The (001) surface plane of CrAsTe [P213] (12.5 Å film) was studied in r2SCAN, where its largest local magnetic moment (spin contribution) equals 3.296 Bohr magnetons.
The (110) surface of Ca2Cr3O8 [C2/m] (10.2 Å film) was studied in HSE06 (remark: doubtful: the cells may be in different spin or electronic states, so their differences needn't come from the stated change), where its largest local magnetic moment (spin contribution) equals 1.889 Bohr magnetons.
The (110) surface plane of Ag2Cu3F8 [C2/m] (10.2 Å film) was studied in r2SCAN+rVV10, where its largest local magnetic moment (spin contribution) equals 0.770 Bohr magnetons.
Within r2SCAN, Sr8Sn4PO15 [Cmm2] is found to have a largest local magnetic moment (spin contribution) of 0.503 Bohr magnetons.
Within r2SCAN, an As substitutional on O (AsO) (next to 1 W) in wolframite-type MgWO4 (1 in 16) (remark: doubtful: differences from other cells or methods may come from unequal k-meshes, smearings or other settings) is found to have a largest local magnetic moment (spin contribution) of 0.302 Bohr magnetons.
FeAsO4 [P-1] was studied in r2SCAN+rVV10, where its largest local magnetic moment (spin contribution) equals 3.944 Bohr magnetons. Measurements on FeAsO4 (P21/c) find an ordered moment of 4.01 μB (for Fe, 4.2 K, time-of-flight neutron powder diffraction).
Fe5Al2Si [Fmmm] was studied in LDA, where its largest local magnetic moment (spin contribution) equals 1.982 Bohr magnetons.
A Bi substitutional on Mn (BiMn) in InMnF3 [P-1] (1 in 6) was studied in r2SCAN (remark: not the ground state), where its largest local magnetic moment (spin contribution) equals 4.389 Bohr magnetons.
The (110) surface of beta-RbCrCl3 [C2/m] (12.0 Å film) was studied in r2SCAN+rVV10 (remark: not the ground state), where its largest local magnetic moment (spin contribution) equals 3.586 Bohr magnetons.
A Na substitutional on Ba (NaBa) in rhombohedral BaTiO3 (1 in 9) was studied in PBEsol, where its largest local magnetic moment (spin contribution) equals 0.041 Bohr magnetons.
A neutral Zn vacancy (site 4 of 6) in Zn3SSe2 [P3m1] (36-atom cell) was studied in BLYP, where its largest local magnetic moment (spin contribution) equals 0.000 Bohr magnetons.
A free-standing 2D crystal of CuB2C8N8 was studied in LDA, where its largest local magnetic moment (spin contribution) equals 0.648 Bohr magnetons.